Calculated properties

According to DFT (PBE), Ge<sub>2</sub>SiN<sub>4</sub> (space group P2<sub>1</sub>/m, monoclinic) (-0.8% biaxial strain parallel to (010)) has a mean biaxial stress (tension positive) of -3.564 GPa.
According to mBJ, manganese diiodide (space group C2/m, monoclinic) (+2.4% uniaxial strain parallel to [010]) has a calculated band-gap energy of 2.20 eV. In experiments on MnI2 (P-3m1), the band gap is 4.4 eV (film, 1 layer, scanning tunnelling microscopy and spectroscopy).
At the Stillinger-Weber (force field) level, coloradoite (mercuric telluride) (+1.6% uniaxial strain parallel to [001]) shows an atomic volume of 33.8 Å^3/atom. Experiment gives unstrained HgTe (F-43m) a volume of 33.85 Å³/atom (diffraction).
According to DFT-LDA, Hf<sub>2</sub>VTiN<sub>4</sub> (space group Cmmm, orthorhombic) (in the Hf<sub>2</sub>ZrTiN<sub>4</sub> lattice) has a calculated band-gap energy of 0.00 eV.
According to DFT-LDA, Mn<sub>2</sub>Cu<sub>3</sub> (space group C2/m, monoclinic) (+3% biaxial strain parallel to (001), zero out-of-plane strain) has a magnetization M of 1.35 μB per atom.
At the DFT (PBE) level, CoPdFe (space group I4mm) shows a DOS within ~0.2 eV of E<sub>F</sub> of 0.898 states/eV per atom, an average electron speed at the Fermi level of 2.572 10⁵ m/s, a spin polarization near the Fermi level of -70.67 % and a largest atomic spin magnetic moment of 2.869 Bohr magnetons.
At the PBE+D3(BJ) level, tin(IV) selenide (space group P-3m1, trigonal) (in the PtSe<sub>2</sub> lattice) (remark: without LO-TO splitting) shows a highest optical phonon frequency at Γ of 239 cm^-1.
At the DFT (PBEsol) level, Al2GaInN4 (space group #6) (+1.5% uniaxial strain along [100]) shows a strain energy of 2.440 meV per atom and a uniaxial tensile stress (negative in compression) of 4.530 GPa.
At the DFT-LDA level, GeSi3 (space group R3m) (-0.75% biaxial strain in the (0001) plane) shows a strain energy of 1.564 meV per atom and a mean biaxial stress (tension positive) of -1.684 GPa.
According to r²SCAN+D3(BJ), Na<sub>5</sub>PF<sub>2</sub> (space group P4/mmm, tetragonal) (under 12 GPa pressure) (remark: doubtful) has a DOS within ~0.2 eV of E<sub>F</sub> of 0.078 states/eV per atom.
According to rigid-ion Morse (force field), BaSrZr2O6 (space group R3m) (remark: doubtful) has a compression modulus of 181 GPa.
At the DFT (PBEsol) level, HfZrN<sub>2</sub> (space group P-6m2, hexagonal) (-3% biaxial strain parallel to (0001), zero out-of-plane strain) shows an average nearest-neighbour interatomic distance of 2.213 Å, a shortest Zr nearest-neighbour distance of 2.233 Å and a maximum distance from Zr to its first-shell neighbors of 2.233 Å.
At the DFT (PBE) level, Hg2SSe (space group P3m1) (+0.5% uniaxial strain along [0001]) shows an atomic volume of 28.9 Å^3/atom.
At the PBE+D3(BJ) level, CdHgCl<sub>2</sub>Br<sub>2</sub> (space group P2<sub>1</sub>/m, monoclinic) (-0.8% uniaxial strain parallel to [010]) shows a strain energy of 0.210 meV per atom and a uniaxial tensile stress (negative in compression) of -0.244 GPa.
According to r2SCAN meta-GGA, Pd2GeIn (space group C222) has a calculated band-gap energy of 0.00 eV.
At the r2SCAN meta-GGA level, ScGaO3 (space group Cm) shows a static k value of 16.5.